formula	symmetry	case	theory	remark	result	experiment
amorphous Al2O3 film surface with an areal OH density of 7.2/nm²	-	bis(ethylcyclopentadienyl)ruthenium adsorbed on a full inhibitor layer of bis(dimethylamino)dimethylsilane (bound by SiMe2(NMe2)2 + H* → SiC4H12N* + C2H7N; 1.8 per nm²), 1.11 nm² supercell, gas pressure 10 Pa	transition-state theory on ωB97M-V//r2SCAN+rVV10	not checked against measurements; one patch of a glass that a learned potential made; the slab has a lower form; with estimated vibrations	log10 of the equilibrium fractional coverage by the intact molecule at 250 °C, ignoring reactions -7.4	-
c-boron nitride	-	native boron interstitial, charge +2, spin 1/2, about C3v symmetry, nucleus: N with 4 B at 1.57 Å, 2.26 Å from the atom with the most spin	DFT-HSE06	this charge is never the stable one	smallest-magnitude principal value of the ¹⁴N hyperfine tensor 16.6 MHz; ¹⁴N HFC principal value A_ii (second largest in magnitude) 16.6 MHz; ¹⁴N hyperfine A-tensor eigenvalue with the largest absolute value 18.0 MHz; core contribution to A_iso(¹⁴N) 0.17 MHz	-
amorphous SiO2 with 4.1 OH per nm²	-	surface O atom (bonded to Si, and to Si of the adsorbate; 0.4 Å below the adsorbate-free surface's top heavy atom) beside the adsorbed product of the step O-H* + SiH2(NHtBu)2 → O-SiH2(NHtBu)* + tBuNH2, coverage 0.69 per nm²	r2SCAN ΔSCF on r2SCAN+rVV10 geometries	its lab check passed, but had no case like this; one small patch, and a learned potential made the glass; the surface is metastable, as it has a lower form; the product may have lower forms	E_B(O 1s) (adsorbate-free surface E_vac = 0, calibrated to one experimental line) 538.03 eV; binding energy offset of the oxygen 1s photoemission peak from the substrate's own peak -0.17 eV; O 1s core-level shift excluding final-state screening, relative to the same line of the substrate -0.22 eV; final-state (screening) contribution to the O 1s binding energy shift from the substrate line 0.05 eV	-
gaseous SbI2	-	name: antimony diiodide	r2SCAN-D4//ωB97X-D3(BJ)	not checked against measurements; probably a little low, as the bonds to iodine come out too short	vertical electron affinity 1.74 eV	-
amorphous TiO2 film surface with an areal OH density of 4.1/nm²	-	HfCl4 adsorbed on a full inhibitor layer of ethanol (bound by EtOH + OH* → C2H5O* + H2O; 4.1 per nm²), 1.46 nm² supercell, gas pressure 10 Pa	transition-state theory on optB88-vdW//r2SCAN+rVV10	not checked against measurements; one patch of a glass that a learned potential made; with estimated vibrations	log10 of the equilibrium fractional coverage by the intact molecule at 250 °C, ignoring reactions 0.0	-
C6H6* dissociation to cyclo[CCHCHCHCHCH]* and H* over Cu(111)	-	-	RPBE//rev-vdW-DF2	-	E_TS relative to the gas-phase reactant 1.88 eV	-
tungsten	Im-3m, #229	Os_W at the unstable stacking fault along the 1/2[1-11] slip path on (110)	DFT-r2SCAN	-	Bader charge of Os at the site nearest the fault plane -1.11 e; distance between osmium and its closest atom, for Os on the site nearest the fault plane 2.653 angstrom; net atomic charge of Os from Bader analysis, far from the fault -1.16 e; shortest interatomic distance to Os at a site far from the fault 2.75 angstrom; relaxation volume far from the fault -1.6 Å3	-
wurtzite AlN with Gd on 33.3% of the cation sites	-	(0001) film at -1% biaxial strain, one quasi-random Al32Gd16N48 cell, single domain	r2SCAN+rVV10	this method missed its lab check	d33,f (clamped film, out-of-plane) 6.31 pm/V	-
acetic acid molecule adsorbed on the bare (100) surface of MgO	-	coverage 0.71 per nm², reacted: split into C2H3O2 (on Mg) and H (on O), 1 O-H bond opened	RPBE-D3//r2SCAN+rVV10	other products may be lower	energy of reactive adsorption from the gas phase, negative for exothermic adsorption -1.36 eV	-
isolated system of one neutral hydrogen atom and one neutral bismuth atom	-	lowest state found, referenced to the free atoms	scalar-relativistic ωB97M-V	not checked against measurements	E_int at R = 0.3 Å 568.4 eV; E_int at R = 0.35 Å 395.1 eV; E_int at R = 0.4 Å 281.4 eV; E_int at R = 0.45 Å 204.5 eV	-
Cl on C's site in a stack of monoclinic HfO2(001) between Ti3AlC(001) electrodes	-	0.8 Å inside the electrode from interface 1, at a site bonded to 6 Ti, 7.5×10¹³ per cm²	DFT-PBEsol	one site in one model; the defect moves or rebonds away from this site; includes a wider rearrangement of the stack; the oxide holds a little charge at the Fermi level; only its sign was checked against measurements	shift in electron barrier height (positive if the EWF increases) 0.01 eV	-
the gas-phase dissociative ionization e⁻ + BCl(OEt) → B(OEt) + Cl⁺ + 2 e⁻	-	-	B2GP-PLYP-D3(BJ)//ωB97X-D3(BJ)	not checked against measurements	thermodynamic threshold (T = 0 K) 16.07 eV	-
amorphous oxide with a metal composition of In:Ga:Zn = 1:3:6	-	O atom (bonded to 1 Ga and 3 Zn; 2.89 Å from the defect) at an O vacancy (charge 0; the missing O was bonded to 1 Ga and 3 Zn; nearest metals Zn at 2.1 Å, Zn at 2.1 Å, Zn at 2.5 Å, Ga at 2.6 Å and Ga at 3.1 Å)	HSE06 on r2SCAN geometries	such values missed their lab check; a learned potential made the glass	¹⁷O quadrupole coupling constant (C_Q) 3.78 MHz	-
zinc-blende SiGe	-	native silicon interstitial, an ordered alloy, charge +1, spin 1/2, about C1 symmetry, nucleus: Si with 1 Si at 2.34 Å and 3 Ge at 2.40 to 2.41 Å, 3.39 Å from the atom with the most spin	DFT-HSE06	this charge is never the stable one; sensitive to the k-mesh	atomic spin population (Voronoi partitioning) 0.026 electrons; site-projected net spin of s character (PAW sphere) 0.003 electrons; p-projected spin magnetization within the atom's PAW sphere 0.001 electrons; d-projected spin magnetization within the atom's PAW sphere 0.003 electrons	-
SnF4(001)	-	reaction Sn* + 4 F* + 3 SiCl4(g) → Sn vacancy + SnFCl3(g) + 3 SiFCl3(g) at a top Sn atom (originally bonded to 6 F), 1.65 nm² cell	rev-vdW-DF2//r2SCAN+rVV10	r2SCAN+rVV10 missed its lab check on which materials etch	overall reaction energy per atom removed 0.69 eV	-
gas-phase dissociation LaCl2(SMe) → LaCl2 + SMe	-	-	r2SCAN-D4//ωB97X-D3(BJ)	not checked against measurements	ΔE_diss(0 K) 3.62 eV	-
BiSbTe3	P2/m	Ta on Bi's site, an ordered alloy	DD-RSH-CAM	a further charge may be stable; this method missed its lab check	most positive thermodynamically stable charge state 2 e; lowest stable charge state 0.00 e	-
fluorinated m-HfO2(-111) at a coverage of 18.3 F atoms nm⁻²	-	surface Hf atom (bonded to 3 O and 4 F, and to I of the adsorbate; 1.9 Å below the adsorbate-free surface's top heavy atom) beside reacted HfI4 (split into HfI3 (on F) and I (on Hf)), adsorbed at a surface density of 0.76 × 10¹⁴ per cm²	r2SCAN ΔSCF on r2SCAN+rVV10 geometries	its lab check passed, but had no case like this; the surface is metastable, as it has a lower form; its calibration, in a metal, may not carry over; other products may be lower; less sure, as electrons probably drifted into a level that the hole pulls down; less sure for a transition metal in a compound	E_B(Hf 4f7/2) (adsorbate-free surface E_vac = 0, calibrated to one experimental line) 24.18 eV	-
Si(100)-(2×1), with one NH2 and one H on each dimer, and every NH2 on the same side of the row	-	surface N atom (bonded to 2 H and Si, and to In of the adsorbate; donating an H bond to N; 0.1 Å below the adsorbate-free surface's top heavy atom) beside intact adsorbed InMe3, coverage 0.85 per nm²	HSE06 ΔSCF on r2SCAN+rVV10 geometries	its lab check passed, but had no case like this	E_B(N 1s) (adsorbate-free surface E_vac = 0, calibrated to one experimental line) 402.84 eV	-
gaseous RhO(OH)2	-	name: dihydroxooxorhodium	binary-encounter-Bethe (BEB) theory on Hartree-Fock orbitals with an ωB97M-V threshold	not checked against measurements; Hartree-Fock's electronic state may differ from DFT's	total electron impact ionisation cross-section at 100 eV 9.00 Å²; total electron impact ionisation cross-section at 200 eV 7.91 Å²; total electron impact ionisation cross-section at 500 eV 5.05 Å²; total electron impact ionisation cross-section at 1000 eV 3.17 Å²	-
PF3⁻ + RhH fragmentation channel of gas-phase RhH(PF3)⁻	-	-	ωB97M-V//ωB97X-D3(BJ)	not checked against measurements; unsure, as CCSD(T) disagrees	dissociation energy (T = 0 K) 3.76 eV	-
SiHF2/RuSi(110) (CsCl-type, Ru/Si-terminated)	-	-	rev-vdW-DF2	-	adsorbate net charge from Bader charge analysis 0.05 e; work function change upon adsorption at one adsorbate per 0.97 nm² 0.43 eV; largest harmonic frequency of the adsorbed species 1703 cm-1	-
amorphous InGaZnO4 (a-InGaZnO4)	-	Zn atom (bonded to 4 O; to 5 O without the defect; 2.10 Å from the defect) at an O vacancy (charge 0; the missing O was bonded to 1 In and 3 Zn; nearest metals In at 1.5 Å, Zn at 2.0 Å, Zn at 2.1 Å, Zn at 2.2 Å and Ga at 3.9 Å)	DFT-r2SCAN	such values missed their lab check; a learned potential made the glass	electric quadrupole interaction constant C_Q(⁶⁷Zn) -15.7 MHz; quadrupole asymmetry parameter η 0.46	-
4H-silicon carbide	-	hafnium replacing carbon, polytype 4H, h site, charge q = +2, relaxed off-site into a configuration resembling Hf_i–V_C, free-carrier scattering omitted, defect density 1e20/cm³	r2SCAN + T-matrix and Boltzmann transport	this method missed its lab check on dopants that give free carriers; the defect's scattering is probably a little low	mean phonon-defect scattering rate τ⁻¹ at 2 THz from the force-constant perturbation V_K alone 0.46 ns⁻¹; mean phonon-defect scattering rate τ⁻¹ at 3 THz from the force-constant perturbation V_K alone 2.7 ns⁻¹; mean phonon-defect scattering rate τ⁻¹ at 4 THz from the force-constant perturbation V_K alone 11 ns⁻¹; mean phonon-defect scattering rate τ⁻¹ at 6 THz from the force-constant perturbation V_K alone 150 ns⁻¹; mean phonon-defect scattering rate τ⁻¹ at 8 THz from the force-constant perturbation V_K alone 250 ns⁻¹; mean phonon-defect scattering rate τ⁻¹ at 12 THz from the force-constant perturbation V_K alone 230 ns⁻¹	-
the reaction HI* + F* → HF* + I* on Ru(0001) precovered with 11.8 O per nm²	-	1.02 nm² cell	harmonic transition-state theory on RPBE//rev-vdW-DF2	the barrier may be too low, as DFT didn't follow the whole path; DFT didn't follow the whole path	lg(k_f/s⁻¹) at 200 °C, site-normalised, unit coverages 8.7; lg(k_f/s⁻¹) at 300 °C, site-normalised, unit coverages 9.4; lg(k_f/s⁻¹) at 400 °C, site-normalised, unit coverages 9.8; log10 of the reverse reaction rate per site in s⁻¹ at unit coverages and 300 °C -2.2	-
Cl* on Si-terminated HfSi(210) (lattice constants b < c < a)	-	-	detailed balance with unit sticking on RPBE//rev-vdW-DF2	the same calculation in rev-vdW-DF2 missed its lab check on binding energies	log10 of the desorption rate constant in s⁻¹ at 200 °C -24.5; log10 of the desorption rate constant in s⁻¹ at 300 °C -17.8; log10 of the desorption rate constant in s⁻¹ at 400 °C -13.1	-
amorphous oxide with a metal composition of In:Ga:Zn = 2:2:1	-	In atom (bonded to 5 O at 2.06 to 2.31 Å), quenched structure 1, no defects	DFT-r2SCAN	such values missed their lab check, which had only other elements; a learned potential made the glass; the sign means little, as η is near 1	¹¹⁵In quadrupole coupling C_Q (eQV_zz/h) -91 MHz; quadrupole asymmetry parameter η 0.97	-
gas-phase electron-impact dissociative ionization PbOF2 + e⁻ → O⁺ + PbF2 + 2e⁻	-	-	ωB97M-V//ωB97X-D3(BJ)	not checked against measurements	thermodynamic threshold (T = 0 K) 14.23 eV	-
SrNbO3	Pnma, #62	cell edges ordered a < c < b	DFT-r2SCAN	-	a-axis lattice constant 5.688 angstrom; lattice constant b 8.077 angstrom; c-axis lattice parameter 5.694 angstrom	a = 5.689 Å (orthorhombic perovskite, powder, a, setting, diffraction, on the paper's own axes)
single indium adatom on suspended monolayer GaSe without defects	-	adsorbed state, 64-atom supercell of the sheet	r2SCAN+rVV10	-	top filled electronic level, measured from the vacuum level on the side where the atom sits -3.68 eV; bottom empty electronic level, measured from the vacuum level on the side where the atom sits -3.32 eV	-
B3 aluminum phosphide	-	copper replacing aluminum, defects of charge -2 at 1 × 10²⁰ cm⁻³, no scattering by free electrons or holes	HSE06 (partly with r2SCAN force constants) + T-matrix and Boltzmann transport	the same calculation in r2SCAN missed its lab check on dopants that give free carriers; the defect's scattering is probably a little low	avg. phonon-defect relaxation rate 1/τ_def (f = 1 THz) 0.13 ns⁻¹; avg. phonon-defect relaxation rate 1/τ_def (f = 1.5 THz) 1.0 ns⁻¹; avg. phonon-defect relaxation rate 1/τ_def (f = 2 THz) 7.2 ns⁻¹; avg. phonon-defect relaxation rate 1/τ_def (f = 3 THz) 190 ns⁻¹; avg. phonon-defect relaxation rate 1/τ_def (f = 4 THz) 82 ns⁻¹; avg. phonon-defect relaxation rate 1/τ_def (f = 6 THz) 94 ns⁻¹	-
pristine cobalt (0001) substrate	-	Hf atom (bonded to 4 Cl, and to 3 Co of the surface) of intact adsorbed HfCl4, adsorbed at a surface density of 1.19 × 10¹⁴ per cm²	r2SCAN ΔSCF on r2SCAN+rVV10 geometries	its lab check passed, but had no case like this; its calibration, in a metal, may not carry over; about the mean of a spin-split line; less sure for a transition metal in a compound	Hf 4f7/2 XPS peak position on a Fermi-referenced binding-energy scale calibrated with one measured line 15.63 eV	-